{"compound": "NiAuAl", "space_group": "I-4m2", "method": "MACE-MPA-0 (machine-learned potential)", "second-order elastic constant C11 [GPa]": 145.6, "second-order elastic constant C12 [GPa]": 74.73, "second-order elastic constant C13 [GPa]": 95.14, "second-order elastic constant C33 [GPa]": 135.6, "second-order elastic constant C44 [GPa]": -28.23}
{"compound": "wolfram", "space_group": "Fm-3m", "method": "DFT-PBE", "remark": "doubtful: the cell is unstable against strain in DFT", "second-order elastic constant C11 [GPa]": 60.60, "second-order elastic constant C12 [GPa]": 396.8, "second-order elastic constant C44 [GPa]": -145.4}
{"compound": "SrGeTeSe6", "space_group": "P312", "method": "SevenNet-0 (machine-learned potential)", "second-order elastic constant C11 [GPa]": 43.07, "second-order elastic constant C12 [GPa]": 42.23, "second-order elastic constant C13 [GPa]": 23.16, "second-order elastic constant C33 [GPa]": 32.50, "second-order elastic constant C44 [GPa]": 5.54}
{"compound": "Cs2NaInI6", "space_group": "P4/mmm", "method": "PET-OMAD-S (machine-learned potential)", "second-order elastic constant C11 [GPa]": 30.90, "second-order elastic constant C12 [GPa]": 5.54, "second-order elastic constant C13 [GPa]": 4.10, "second-order elastic constant C33 [GPa]": 15.90, "second-order elastic constant C44 [GPa]": -13.09}
{"compound": "CsCl-type RuTa", "method": "DFT-r2SCAN", "remark": "doubtful: the cell is unstable against strain in DFT", "second-order elastic constant C11 [GPa]": 112.6, "second-order elastic constant C12 [GPa]": 347.6, "second-order elastic constant C44 [GPa]": 87.06}
{"compound": "Zn2PI", "space_group": "P-6m2", "method": "PET-OMAD-S (machine-learned potential)", "second-order elastic constant C11 [GPa]": 51.05, "second-order elastic constant C12 [GPa]": 100.1, "second-order elastic constant C13 [GPa]": 31.22, "second-order elastic constant C33 [GPa]": 123.7, "second-order elastic constant C44 [GPa]": -3.27}
{"compound": "Sc2MnSiN4", "space_group": "P-6m2", "method": "PET-OMat-S (machine-learned potential)", "second-order elastic constant C11 [GPa]": 103.1, "second-order elastic constant C12 [GPa]": 216.8, "second-order elastic constant C13 [GPa]": 93.92, "second-order elastic constant C33 [GPa]": 108.7, "second-order elastic constant C44 [GPa]": 102.9}
{"compound": "MgIrP2", "space_group": "R3m", "method": "SevenNet-l3i5 (machine-learned potential)", "second-order elastic constant C11 [GPa]": 82.38, "second-order elastic constant C12 [GPa]": 89.19, "second-order elastic constant C13 [GPa]": 78.59, "second-order elastic constant C33 [GPa]": 103.3, "second-order elastic constant C44 [GPa]": -14.04}
{"compound": "CoRu2Si6", "space_group": "P-3m1", "method": "SevenNet-l3i5 (machine-learned potential)", "second-order elastic constant C11 [GPa]": 152.0, "second-order elastic constant C12 [GPa]": 133.9, "second-order elastic constant C13 [GPa]": 147.9, "second-order elastic constant C33 [GPa]": 282.0, "second-order elastic constant C44 [GPa]": 70.81}
{"compound": "Ru", "space_group": "Im-3m", "method": "DFT-PBE", "remark": "doubtful: the cell is unstable against strain in DFT", "second-order elastic constant C11 [GPa]": 50.01, "second-order elastic constant C12 [GPa]": 399.0, "second-order elastic constant C44 [GPa]": 175.0}
{"compound": "rock salt scandium(III) nitride", "space_group": "Fm-3m", "method": "DFT-r2SCAN", "remark": "doubtful", "second-order elastic constant C11 [GPa]": 419.4}
{"compound": "Ta4GeC3", "space_group": "P-43m", "method": "PET-OMAD-S (machine-learned potential)", "second-order elastic constant C11 [GPa]": 257.3, "second-order elastic constant C12 [GPa]": 148.2, "second-order elastic constant C44 [GPa]": -32.56}
{"compound": "TaNiAl2", "space_group": "I4/mmm", "method": "EAM (force field)", "remark": "doubtful: it relaxed to a cell whose proportions differ from the given one's by over 8%", "second-order elastic constant C11 [GPa]": 190.9, "second-order elastic constant C12 [GPa]": 37.84, "second-order elastic constant C13 [GPa]": 92.09, "second-order elastic constant C33 [GPa]": 197.2, "second-order elastic constant C44 [GPa]": 35.49}
{"compound": "Pb3HgSe4", "space_group": "R-3m", "method": "PET-MAD-S 1.6 (machine-learned potential)", "remark": "doubtful: the cell is unstable against strain in DFT", "second-order elastic constant C11 [GPa]": 46.58, "second-order elastic constant C12 [GPa]": 66.71, "second-order elastic constant C13 [GPa]": 39.96, "second-order elastic constant C33 [GPa]": 71.44, "second-order elastic constant C44 [GPa]": -13.37}
{"compound": "NbCu", "space_group": "P-6m2", "method": "MACE-MPA-0 (machine-learned potential)", "second-order elastic constant C11 [GPa]": 150.1, "second-order elastic constant C12 [GPa]": 198.7, "second-order elastic constant C13 [GPa]": 76.66, "second-order elastic constant C33 [GPa]": 155.9, "second-order elastic constant C44 [GPa]": 20.61}
{"compound": "lanthanum lutetium oxide", "space_group": "P3m1", "method": "MACE-MPA-0 (machine-learned potential)", "remark": "doubtful: the cell is unstable against strain in DFT", "second-order elastic constant C11 [GPa]": 169.3, "second-order elastic constant C12 [GPa]": 150.1, "second-order elastic constant C13 [GPa]": 74.75, "second-order elastic constant C33 [GPa]": 147.1, "second-order elastic constant C44 [GPa]": 49.57}
{"compound": "Cd2PdIn", "space_group": "F-43m", "method": "MACE-MPA-0 (machine-learned potential)", "second-order elastic constant C11 [GPa]": 56.57, "second-order elastic constant C12 [GPa]": 75.18, "second-order elastic constant C44 [GPa]": 22.23}
{"compound": "Mn2V2GeSi", "space_group": "P4mm", "method": "SevenNet-l3i5 (machine-learned potential)", "remark": "not the ground state", "second-order elastic constant C11 [GPa]": 86.19, "second-order elastic constant C12 [GPa]": 115.8, "second-order elastic constant C13 [GPa]": 94.80, "second-order elastic constant C33 [GPa]": 404.1, "second-order elastic constant C44 [GPa]": 64.02}
{"compound": "LiAgO", "space_group": "F-43m", "method": "PBE+D3(BJ)", "remark": "doubtful", "second-order elastic constant C11 [GPa]": 126.9, "second-order elastic constant C12 [GPa]": 61.36, "second-order elastic constant C44 [GPa]": -295.9}
{"compound": "LiNbS3", "space_group": "R3c", "method": "MACE-MPA-0+D3(BJ) (machine-learned potential)", "second-order elastic constant C11 [GPa]": 84.99, "second-order elastic constant C12 [GPa]": 50.12, "second-order elastic constant C13 [GPa]": 38.10, "second-order elastic constant C33 [GPa]": 106.3, "second-order elastic constant C44 [GPa]": -2.46}
{"compound": "CaPt2Cd", "space_group": "Fm-3m", "method": "optB88-vdW", "remark": "doubtful: the cell is unstable against strain in DFT", "second-order elastic constant C11 [GPa]": 67.74, "second-order elastic constant C12 [GPa]": 116.1, "second-order elastic constant C44 [GPa]": 53.91}
{"compound": "Co", "space_group": "Fm-3m", "method": "DFT-PBE", "second-order elastic constant C11 [GPa]": 299.9, "second-order elastic constant C12 [GPa]": 185.8, "second-order elastic constant C44 [GPa]": 144.4, "Poisson's ratio from the Hill-averaged bulk and shear moduli": 0.306, "aggregate compressional wave velocity VP [km/s]": 6.301, "speed of sound (shear waves, polycrystal) [km/s]": 3.329, "observed": "C11 = 225 GPa (298 K), C12 = 160 GPa (298 K), C44 = 92 GPa (298 K), Poisson's ratio = 0.337 (β (fcc), 298 K); Co (P63/mmc): longitudinal speed of sound = 5.73 km/s (polycrystal), transverse speed of sound = 3.04 km/s (polycrystal)"}
{"compound": "GaVCGe", "space_group": "R3m", "method": "PET-OMAD-S (machine-learned potential)", "second-order elastic constant C11 [GPa]": 121.1, "second-order elastic constant C12 [GPa]": 81.00, "second-order elastic constant C13 [GPa]": 110.2, "second-order elastic constant C33 [GPa]": 213.5, "second-order elastic constant C44 [GPa]": -9.01}
{"compound": "alpha-NaFeO2-type sodium indate", "space_group": "R-3m", "system": "on the lattice of CuInO2", "method": "PET-OMat-S (machine-learned potential)", "second-order elastic constant C11 [GPa]": 167.5, "second-order elastic constant C12 [GPa]": 91.91, "second-order elastic constant C13 [GPa]": 122.9, "second-order elastic constant C33 [GPa]": 333.8, "second-order elastic constant C44 [GPa]": -89.58}
{"compound": "Pd4Sn3Si", "space_group": "R3", "method": "PET-MAD-S 1.6 (machine-learned potential)", "second-order elastic constant C11 [GPa]": 114.3, "second-order elastic constant C12 [GPa]": 107.9, "second-order elastic constant C13 [GPa]": 73.60, "second-order elastic constant C33 [GPa]": 153.5, "second-order elastic constant C44 [GPa]": 17.36}
{"compound": "Nb2Si3C5", "space_group": "P3m1", "method": "MACE-MPA-0 (machine-learned potential)", "second-order elastic constant C11 [GPa]": 303.1, "second-order elastic constant C12 [GPa]": 134.0, "second-order elastic constant C13 [GPa]": 122.5, "second-order elastic constant C33 [GPa]": 367.3, "second-order elastic constant C44 [GPa]": -40.80}
{"compound": "GdScO3", "space_group": "P3m1", "method": "MACE-MPA-0+D3(BJ) (machine-learned potential)", "second-order elastic constant C11 [GPa]": 234.2, "second-order elastic constant C12 [GPa]": 156.2, "second-order elastic constant C13 [GPa]": 104.8, "second-order elastic constant C33 [GPa]": 184.3, "second-order elastic constant C44 [GPa]": 80.19}
{"compound": "PbSi3C3Sn", "space_group": "P3m1", "method": "PET-OMAD-S (machine-learned potential)", "second-order elastic constant C11 [GPa]": 235.4, "second-order elastic constant C12 [GPa]": 78.86, "second-order elastic constant C13 [GPa]": 16.21, "second-order elastic constant C33 [GPa]": 110.3, "second-order elastic constant C44 [GPa]": -27.85}
{"compound": "bcc elemental magnesium", "method": "SevenNet-0 (machine-learned potential)", "second-order elastic constant C11 [GPa]": 30.74, "second-order elastic constant C12 [GPa]": 33.31, "second-order elastic constant C44 [GPa]": 16.03}
{"compound": "RePtSb", "space_group": "F-43m", "method": "DFT-PBEsol", "remark": "doubtful: the cell is unstable against strain in DFT", "second-order elastic constant C11 [GPa]": 118.5, "second-order elastic constant C12 [GPa]": 163.1, "second-order elastic constant C44 [GPa]": -53.18}
{"compound": "SnCdO2", "space_group": "P4mm", "method": "DFT (LDA)", "remark": "doubtful: the cell is unstable against strain in DFT", "second-order elastic constant C11 [GPa]": 47.30, "second-order elastic constant C12 [GPa]": 79.23, "second-order elastic constant C13 [GPa]": 22.76, "second-order elastic constant C33 [GPa]": 31.16, "second-order elastic constant C44 [GPa]": -19.59}
{"compound": "IrPt2NiGe2", "space_group": "P-4m2", "method": "SevenNet-l3i5 (machine-learned potential)", "second-order elastic constant C11 [GPa]": 189.2, "second-order elastic constant C12 [GPa]": 155.3, "second-order elastic constant C13 [GPa]": 158.2, "second-order elastic constant C33 [GPa]": 276.6, "second-order elastic constant C44 [GPa]": -84.81}